Calculated properties

compound, symmetry, system, theory, volume [Å3/atom], lab value
niobium monoarsenide, No. 109, at 10 GPa, PET-OMAD-S (machine-learned potential), 16.2, NbAs (I41md) at ambient pressure: volume = 17.39 Å³/atom (diffraction)
Ge2 La1 Rh2, No. 139, -, GGA-PBEsol, 18.2, -
tetragonal calcium dicarbide, -, +1% uniaxial strain along [110], r²SCAN, 16.1, unstrained CaC2 (P-1): volume = 16.32 Å³/atom (diffraction)
calcium subnitride, No. 166, at 2 GPa, MACE-MPA-0 (machine-learned potential), 22.1, "Ca2N (R-3m) at ambient pressure: volume = 24.02 Å³/atom (298 K, diffraction)"
Li2ZnGe, F-43m, -, r²SCAN, 14.3, volume = 14.28 Å³/atom (diffraction)
NbRu2Al, P4/mmm, -, SevenNet-0 (machine-learned potential), 14.8, NbRu2Al (Fm-3m): volume = 14.43 Å³/atom (diffraction)
Ni3S2, R32, -, GGA-PBEsol, 12.9, volume = 13.50 Å³/atom (diffraction)
AlIn3P4, P-43m, -, GGA-PBEsol, 24.0, -
Al3P2Sb, Imm2, -, GGA-PBEsol, 23.0, -
NaN3, R-3m, -, r²SCAN, 14.2, -
defect chalcopyrite HgGa2S4, I-4, -, PET-OMAD-S (machine-learned potential), 22.2, volume = 22.21 Å³/atom (diffraction)
α-molybdenum diboride, No. 191, -, GGA-PBEsol, 8.6, volume = 8.27 Å³/atom (diffraction)
indium monophosphide, -, -0.75% biaxial strain in the (111) plane, MACE-MPA-0 (machine-learned potential), 26.5, unstrained InP (F-43m): volume = 25.41 Å³/atom (diffraction)
face-centered cubic titanium, -, -, r²SCAN, 17.3, Ti (P63/mmc): volume = 17.66 Å³/atom (diffraction)
NbZrTi2N4, P4/mmm, -, r²SCAN, 10.6, -
gallium monoarsenide, -, -, GFN1-xTB (tight binding), 24.1, volume = 22.59 Å³/atom (diffraction)
Ag1 Rh1, No. 123, -, GGA-PBEsol, 15.1, -
ordered In0.5Al0.5As0.5Sb0.5, No. 156, -, PET-OMAD-S (machine-learned potential), 28.6, -
carbon, No. 166, at 4 GPa, optB88-vdW, 8.5, "C (Fd-3m) at ambient pressure: volume = 5.67 Å³/atom (303 K, diffraction)"
Pd2 V1, No. 71, -, PET-OMAD-S (machine-learned potential), 13.8, volume = 14.18 Å³/atom (diffraction)
Ta, Im-3m, -, r²SCAN, 18.0, volume = 18.01 Å³/atom (diffraction)
IrAl3, P63/mmc, -4.5% biaxial strain in the (0001) plane, GGA-PBEsol, 14.1, -
copper(I) antimonide, No. 225, -, GGA-PBEsol, 14.4, -
CaCN2, R-3m, -, LDA, 13.7, volume = 14.54 Å³/atom (diffraction)
diamond-cubic Ge, Fd-3m, -1.5% biaxial strain in the (001) plane, MACE-MPA-0 (machine-learned potential), 23.0, "unstrained Ge (Fd-3m): volume = 22.63 Å³/atom (298 K, diffraction)"
ZrPtGe, F-43m, -1% biaxial strain in the (111) plane, GGA-PBEsol, 19.0, "unstrained ZrPtGe (Pnma): volume = 16.91 Å³/atom (295 K, diffraction)"
wurtzite zinc monosulfide, No. 186, -, Stillinger-Weber (force field), 19.7, volume = 19.81 Å³/atom (diffraction)
ordered Ge0.5Si0.5C, No. 160, -, PET-OMAD-S+D3(BJ) (machine-learned potential), 11.3, -
2H-carborundum, No. 186, -1.6% biaxial strain in the (11-20) plane, GGA-PBEsol, 10.1, unstrained SiC (P63mc): volume = 10.34 Å³/atom (diffraction)
Hf2Ni, I4/mcm, -, PET-OMat-S (machine-learned potential), 17.8, volume = 17.95 Å³/atom (diffraction)
β-lithium aluminide, No. 227, -, PET-OMat-S (machine-learned potential), 15.9, -
LiBGeO4, I-4, -, LDA, 9.8, volume = 9.99 Å³/atom (diffraction)